Computed values

La2MnFeO6 (space group P21/c) / PBE+U / largest spin moment on one atom 4.230 μB
RbLaS2 (space group R-3m), +1.6% uniaxial strain along [0001] / HSE06@PBE / theoretical band gap 3.5 eV; vs expt.: RbLaS2 (R-3m): band gap = 3.84 eV (doped, band edge in photoluminescence excitation)
MgCr2O4 (space group Fd-3m), -1.6% uniaxial strain along [111] / rigid-ion Morse (force field) (remark: not the ground state) / energy relative to the unstrained cell 1.982 meV/atom / uniaxial stress, positive in tension -3.712 GPa
Ba₃SSe₂ (space group P6̄m2) / PET-OMat-S+D3(BJ) (machine-learned potential) / shear modulus (Hill average) 20.51 GPa / Young's modulus (Hill average) 52.44 GPa / elastic constant C11 60.23 GPa / elastic constant C12 28.71 GPa / elastic constant C13 25.04 GPa / elastic constant C33 78.19 GPa
AlIn₂N₅Sc₂ (space group R3m), -2.25% uniaxial strain along [0001] / LAK / electron effective mass 0.53 electron masses
PtS₄Zr, two-dimensional (2D) nanosheet, -2% uniaxial strain in its plane, at right angles to a shortest lattice vector / DFT-PBEsol / transverse strain in the plane 0.267 %
S₂Sb₆Se₃Te₄ (space group Cm) / PBE+D3 / formation energy -0.2 eV per atom
C₂MnO₆Zn (space group R3̄) / DFT-PBE / largest spin moment on one atom 4.405 μB
ScGa2AlS6 (space group R3) / WC (remark: doubtful: it includes the strain energy of another functional's geometry) / formation energy -1.1 eV per atom
CrO₄V (space group Cmmm) / PET-OMat-S (machine-learned potential) / volume 10 Å³ per atom; vs expt.: CrO4V (Cmcm): volume = 11.38 Å³/atom (diffraction)
In2GaAl2Sb5 (space group R3m) / PET-MAD-S 1.6 (machine-learned potential) (remark: without LO-TO splitting) / highest zone-center phonon 318 cm⁻¹
Sc2GaAlO6 (space group P-6m2), -1.5% uniaxial strain along [1-100] / DFT-PBEsol / volume 11 Å³ per atom
B1 ClLi / revPBE+D3(BJ) (remark: doubtful) / hole mass (harmonic mean over directions) 1.133 m_e
SrCaFeNbO6 (space group F-43m) / revPBE / density of states within about 0.2 eV of the Fermi level 0.423 states/eV per atom / spin polarisation near the Fermi level -99.38 % / largest spin moment on one atom 0.879 μB
CaPbZr2O6 (space group P4/mmm) / DFT-PBEsol (remark: doubtful: it includes the strain energy of another functional's geometry) / formation energy -2.8 eV per atom
I₂Te₂Th, two-dimensional (2D) nanosheet / DFT (r2SCAN) / lowest optical phonon at the zone centre (negative if imaginary) 27.90 cm⁻¹